crystal & space group & system & method & remark & result & experimental value \\
\hline
rock-salt hafnium monocarbide & Fm-3m & under an applied pressure of 10 GPa & PBEsol & - & near-Fermi-level density of states (DOS, window half-width ≈ 0.2 eV) 0.143 states/eV per atom; free-carrier plasma energy averaged over all directions 3.528 eV; ⟨ρλ⟩ (orientational average) 27.71 10⁻¹⁶ Ω m² & - \\
ordered MgS0.5Se0.5 & Ima2 & - & PBE & - & atomic volume 24.9 Å³/atom & - \\
CsCl-type AlCo & - & - & optB86b-vdW & - & near-Fermi-level density of states (DOS, window half-width ≈ 0.2 eV) 0.515 states/eV per atom; average electron speed at the Fermi level 2.983 10⁵ m/s; Hill shear modulus 113.3 GPa; VRH-averaged elastic modulus E 282.8 GPa; stiffness matrix element C11 291.1 GPa; stiffness matrix element C12 134.6 GPa & Young's modulus = 300 GPa (B2, 250 K) \\
Ge2BiGaTe5 & P3m1 & +3% uniaxial strain along [1-100] & r2SCAN+rVV10 & doubtful: the cells may differ in a second way, such as a distortion that only some of them made, so their differences needn't come from the stated change & average nearest-neighbor distance ⟨dNN⟩ 2.843 Å; minimum first-shell coordination distance d_min of Ga 2.727 Å; maximum first-shell Ga–neighbour separation r_max 3.629 Å; average strain perpendicular to the loading direction -0.735 % & - \\
InGaAl2P4 & Cm & - & r2SCAN & - & directionally averaged hole effective mass (harmonic mean) 0.304 m_e & - \\
Ag2MgHgAs2S6 & P1 & +0.75% uniaxial strain parallel to [100] & PBEsol & - & directionally averaged hole effective mass (harmonic mean) 0.885 m_e; strain energy 0.197 meV/atom; tension-positive uniaxial stress 0.426 GPa & - \\
Lu3CuS3Te2 & P-62m & +1.5% biaxial strain in the (10-10) plane & PBEsol+D3 & - & directionally averaged hole effective mass (harmonic mean) 0.684 m_e & - \\
CoAl2 intermetallic & P-3m1 & - & EAM (force field) & doubtful: it relaxed to a cell whose proportions differ from the given one's by over 8% & bulk modulus B0 93 GPa & - \\
BAl3N4 & P-43m & - & HSE06 & - & calculated smallest direct gap 4.665 eV & - \\
Ru7Ni intermetallic & Im-3m & - & PET-OMat-S (machine-learned potential) & - & lowest optical phonon frequency at Γ (imaginary shown as negative) -251.8 cm⁻¹ & - \\
ordered NiSi0.25Ge0.75 & Pm & +2% equibiaxial strain in (001) & MACE-MPA-0 (machine-learned potential) & - & atomic volume 13.5 Å³/atom & - \\
hafnium niobium titanium oxide (HfNbTi2O8) & Cmm2 & - & r2SCAN & - & magnetization M 0.09 μB per atom & - \\
Hf2S2SeTe & P3m1 & - & vdW-DF & - & near-Fermi-level density of states (DOS, window half-width ≈ 0.2 eV) 0.320 states/eV per atom & - \\
ordered Zr0.5Ti0.5Ge & Pmmn & - & PET-OMAD-S (machine-learned potential) & - & ΔEf -0.61 eV atom⁻¹ & - \\
HfSSe & P3m1 & -3.6% equibiaxial strain in (0001) & optB88-vdW & - & strain energy 31.86 meV/atom; average in-plane normal stress (+ tensile, − compressive) -6.231 GPa & - \\
Al5As2Sb3 & I-4m2 & - & PBE+D3(BJ) & - & me* 0.15 m_e & - \\
yttrium scandium indium nitride (YSc4In2N7) & R3m & -3% equibiaxial strain in (11-20) & PET-OMAD-S (machine-learned potential) & - & strain energy 28.45 meV/atom; average in-plane normal stress (+ tensile, − compressive) -13.18 GPa & - \\
GeSe2 & - & sheet & PBE & - & average in-plane Young's modulus Y2D 49.60 N/m & - \\
yttrium scandium hafnium oxide (YScHf2O7) & C2 & - & MACE-MPA-0+D3(BJ) (machine-learned potential) & - & Hill shear modulus 26.49 GPa; VRH-averaged elastic modulus E 72.99 GPa; νH 0.378; polycrystalline longitudinal sound velocity 4.750 km/s; transverse elastic wave velocity in the polycrystal 2.107 km/s; elastic Debye temperature θD 285.5 K & - \\
SnGe2Si2 & R3m & -3.6% biaxial strain in the (0001) plane, other dimensions held & GFN1-xTB (tight binding) & - & strain energy 33.22 meV/atom; average in-plane normal stress (+ tensile, − compressive) -6.398 GPa & - \\
zinc telluride & F-43m & +0.75% equibiaxial strain in (001) & SCAN & - & atomic volume 28.1 Å³/atom & unstrained ZnTe (F-43m): volume = 28.22 Å³/atom (diffraction) \\
ilmenite-type lithium metaarsenate & - & -0.8% equibiaxial strain in (0001) & HSE06@PBE & - & calculated Eg 5.69 eV & - \\
BiAsSe2Te & - & 2D sheet & PBE & - & unit-cell parameter a 4.078 Å; average nearest-neighbor distance ⟨dNN⟩ 2.824 Å; z_max − z_min of the atomic positions 7.065 Å & - \\
CsPbBr2I & Amm2 & uniaxial ε_[100] = +3%, ε⊥ = 0 & PBEsol & - & directionally averaged hole effective mass (harmonic mean) 0.183 m_e; strain energy 4.117 meV/atom; tension-positive uniaxial stress 1.011 GPa & - \\
cadmium zinc tungsten oxide (CdZnW2O8) & P2 & +1.6% uniaxial strain parallel to [001] & PBE & - & unit-cell parameter a 4.883 Å; b-axis length 5.924 Å; unit-cell parameter c 5.131 Å; crystallographic density Dx 7.536 g/cm3; average nearest-neighbor distance ⟨dNN⟩ 1.909 Å; minimum first-shell coordination distance d_min of W 1.802 Å & - \\
ordered Sn0.25Si0.75O2 & Cmmm & +1.2% uniaxial strain parallel to [100] & PBEsol & - & strain energy 1.686 meV/atom; tension-positive uniaxial stress 5.436 GPa & - \\
cadmium manganese tin oxide (CdMn2SnO6) & P-3m1 & - & LDA & - & largest local magnetic moment (spin contribution) 3.701 Bohr magnetons & - \\
NaLi5P2 & P3m1 & +1% biaxial strain in the (0001) plane & LDA & - & calculated Eg 0.87 eV & - \\
barium lead titanium oxide (BaPbTi2O6) & P4/mmm & - & PBE & - & atomic volume 12.8 Å³/atom & - \\
titanium nickel gallium phosphide (Ti2Ni2GaP) & R3m & - & PBE & - & calculated smallest direct gap 0.498 eV & - \\
rock-salt yttrium mononitride & - & -0.8% equibiaxial strain in (001) & LDA & doubtful: the gap is so narrow that the bands may be crossed or inverted & calculated Eg 0.06 eV & unstrained YN (Fm-3m): band gap = 1.5 eV \\
ordered InP0.25As0.75 & P-43m & - & GFN1-xTB (tight binding) & - & atomic volume 27.7 Å³/atom & - \\